DFT results

Li3TcH7 [P1, #1]; r²SCAN; volume 8.0 Å^3/atom
Cu6IrO8Cl [Fm-3m, #225]; r2SCAN+U; volume 11.6 Å^3/atom
lead monosulfide [P6_3mc, #186]; r2SCAN+rVV10; volume 27.0 Å^3/atom; vs expt.: PbS (Fm-3m): volume = 25.91 Å³/atom (150 K, diffraction)
La2CuAlS5 [Cmc2_1, #36]; r²SCAN; volume 21.2 Å^3/atom
Ba6As2NBr3 [C2/m]; r2SCAN+rVV10; volume 35.0 Å^3/atom
PuAlB4 [Pbam, #55]; r²SCAN; volume 10.2 Å^3/atom
Sc2Br3 [C2/m, #12]; r2SCAN+rVV10; volume 27.8 Å^3/atom
Cs3Tl2AgBr9 [P-3m1]; r2SCAN+rVV10; volume 34.8 Å^3/atom
C3H6S4 [P21/c]; r2SCAN+rVV10; volume 12.0 Å^3/atom; vs expt.: volume = 12.72 Å³/atom (294 K, diffraction)
TiTa2B4 [Immm, #71]; r²SCAN; volume 10.1 Å^3/atom
Gd6NpO12 [R-3, #148]; r²SCAN; volume 14.6 Å^3/atom
La6PtP2S3 [C2/m, #12]; r2SCAN+rVV10; volume 26.5 Å^3/atom